DFT results

trigonal Zn$_3$Hg$_3$Se$_2$Te$_4$ [P3m1, No. 156] | DFT-HSE06 | theoretical smallest direct gap 0.314 eV
m-zirconium dioxide | DFT (LDA) | theoretical smallest direct gap 3.608 eV; vs measured: smallest direct gap 5.3 eV (monoclinic, electron energy loss spectroscopy)
SiGeO4 [Cmmm], on the lattice of SiSnO4 | RPBE | theoretical smallest direct gap 0.711 eV
InGaSe2, sheet | DFT-HSE06 | theoretical smallest direct gap 2.314 eV
monoclinic ordered Sn$_{0.25}$Ge$_{0.75}$O$_2$ [C2/m, No. 12], at the lattice parameters of SnSi$_3$O$_8$ | DFT (LDA) | theoretical smallest direct gap 3.545 eV
B3 zinc oxide | HSE06@PBE | theoretical smallest direct gap 2.442 eV; vs measured: band gap 3.27 eV (zinc blende)
cubic silicon carbide (SiC) [F-43m, No. 216], at the lattice parameters of GeC | GW (G₀W₀@LDA) | theoretical smallest direct gap 5.356 eV; vs measured: unstrained SiC (3C, F-43m): smallest direct gap 6.0 eV (298 K)
cubic MgPb$_2$TeO$_6$ [Fm-3m, No. 225], +1.5% (001) biaxial strain | B3LYP (remark: doubtful: the step to a band edge, which was taken from another method's bands, may not hold here) | theoretical smallest direct gap 4.460 eV
orthorhombic calcium iodide (CaI$_2$) [Pnnm, No. 58], under uniaxial strain of +1.6% in the [010] direction | HSE06@PBE | theoretical smallest direct gap 4.579 eV
trigonal Ga$_3$PAsSb [P3m1, No. 156] | DFT-r2SCAN (remark: doubtful: the gap is so narrow that the bands may be crossed or inverted) | theoretical smallest direct gap 0.018 eV
NaCl-type strontium selenide, +3% biaxial strain parallel to (001), zero out-of-plane strain | PBE0 | theoretical smallest direct gap 4.251 eV; vs measured: unstrained SrSe (NaCl structure, Fm-3m): smallest direct gap 4.47 eV (2 K, at X)
monoclinic GeSi$_2$N$_4$ [Pm, No. 6] | GLLB-SC | theoretical smallest direct gap 5.856 eV
rock-salt cesium bromide [Fm-3m, No. 225] | DFT-HSE06 | theoretical smallest direct gap 5.622 eV; vs measured: CsBr (Pm-3m): band gap 7.3 eV
Al2YLuO6 [P4/mmm], under 6 GPa pressure | HSE06@PBE | theoretical smallest direct gap 5.542 eV
rhombohedral Zn$_2$HfSnO$_6$ [R3, No. 146], under +3% shear between [0001] and [11-20] | DFT-PBE | theoretical smallest direct gap 2.503 eV
indium antimonide (InSb), under 8 GPa pressure | B3LYP | theoretical smallest direct gap 1.287 eV; vs measured: InSb (zincblende, F-43m) at ambient pressure: band gap 0.18 eV (298 K)